Calculated properties

We ran DFT-PBE on K2H4PN [Pm] and found that its mean electronic dielectric constant ε_∞ is 2.775 and its static refractive index n(0) averaged over directions is 1.666.

We ran DFT-PBEsol on SnPbSSe [R3m] and found that its lowest zone-center optical phonon frequency (negative if imaginary) is 51.81 cm⁻¹.

In experiments on bulk Nb3Cl8 (P-3m1), the optical gap is 1.12 eV (100 nm, optical absorption peak). When a sheet of Nb3Cl8 [P-3m1] (2 layers) is calculated with DFT (LDA), the computed band-gap energy is 0.0 eV.

We ran DFT-PBEsol on GaAlInScO6 [R3] and found that its V/N is 11 Å3/atom.

We ran DFT-PBE on neutral O at an interstitial site in ordered Na0.5K0.5Cl [R-3m] (28-atom cell, from the pure elements) and found that its energy of formation is 1.2 eV.

We ran rev-vdW-DF2 on ordered W0.75Mo0.25Se2 [Pmm2] and found that its unit-cell parameter a is 3.302 Å, its lattice constant b is 13.08 Å and its c-axis lattice parameter is 5.720 Å.

We ran DFT-r2SCAN on I substituting for Se (site 3 of 3) in Ta2SSe3 [P3m1] (1 in 12) (remark: doubtful: the cells may differ in a second way, such as a distortion that only some of them made, so their differences needn't come from the stated change) and found that its density of states N(E) averaged over approximately E_F ± 0.4 eV is 0.474 states/eV per atom.

When a (110)-oriented NiPtFe2 surface [Pmmm] (4.2 Å film) is calculated with DFT-PBEsol, the E_surf is 2.2 J/m².

When a (010)-oriented W3Nb surface [Cmmm] (6.8 Å film) is calculated with DFT-PBEsol, the work function Φ is 4.8 eV.

We ran DFT-PBEsol on Al4As3P [Pm-3m] and found that its V/N is 18 Å3/atom.

When a (001)-oriented GeSi2N4 surface [P2_1/m] (13.6 Å film) is calculated with RPBE+D3, the conduction band minimum below the vacuum level is 4.2 eV.

When Ga3AlInN5 [P2/m] is calculated with MACE-MPA-0+D3(BJ) (machine-learned potential), the transverse elastic wave velocity in the polycrystal is 4.049 km s⁻¹ and the Debye characteristic temperature from elastic data is 626.0 K.

We ran DFT-PBE on a two-dimensional crystal of Mo4SeS3Te4 and found that its mean distance to the closest neighbouring atom is 2.540 Å, its thickness between the outermost atoms is 3.550 Å, its unit-cell parameter a is 6.764 Å, its S–neighbour distance averaged over the 3 closest atoms is 2.434 Å and its Se–neighbour distance averaged over the 3 closest atoms is 2.569 Å.

When the (010) surface of HfTiSi2 [P21/m] (5.5 Å film) is calculated with DFT-r2SCAN, the E_surf is 1.9 J/m².

Experiment gives RhLi (P-6m2) a = 2.649, c = 4.359 Å (RhLi type). We ran DFT-PBEsol on RhLi [P-6m2] and found that its unit-cell parameter a is 2.636 Å, its c-axis lattice parameter is 4.355 Å, its crystallographic density D_x is 6.963 g/cm^3, its mean distance to the closest neighbouring atom is 2.636 Å and its closest atom–atom distance is 2.636 Å.

When SnSi2Ge3 [Imm2] is calculated with DFT-PBE (remark: doubtful: the gap is so narrow that the bands may be inverted), the direction-averaged hole mass m_h (harmonic mean) is 0.084 m_e.

When a neutral Ge vacancy (site 2 of 5) in Ge5C [P-1] (24-atom cell, Ge-rich) is calculated with WC (remark: doubtful: it includes the strain energy of another functional's geometry), the energy of formation is 2.5 eV.

When Ti2ZrHfO8 [Amm2] is calculated with DFT-PBE (remark: doubtful), the direction-averaged hole mass m_h (harmonic mean) is 1.165 m_e.

We ran DFT-PBE on Mo2Ti2CN [I-4m2] and found that its unit-cell parameter a is 4.237 Å, its c-axis lattice parameter is 8.527 Å, its crystallographic density D_x is 6.804 g/cm^3, its mean distance to the closest neighbouring atom is 2.029 Å and its closest atom–atom distance is 2.005 Å.

When a (100)-oriented Ge5Si surface [Imm2] (8.0 Å film, hydrogen-capped) is calculated with PET-OMAD-S (machine-learned potential), the γ (relative to bulk and molecular H2) is 0.293 J/m².

When 3R-NbS2 [R3m] is calculated with LDA (VWN), the density of states N(E) averaged over approximately E_F ± 0.2 eV is 0.940 states/eV per atom and the average Fermi velocity is 2.295 10⁵ m/s.

We ran DFT-PBEsol on the (0001) surface of rhombohedral Sb [R-3m] (3.7 Å film) and found that its computed minimum direct energy gap is 0.891 eV.

When AlHf2 [I4/mcm] is calculated with SevenNet-l3i5 (machine-learned potential), the V/N is 20 Å3/atom.

We ran GLLB-SC on a sheet of CdI2-type MgI2 [P-3m1] (2 layers) and found that its average electron effective mass is 0.39 m_e.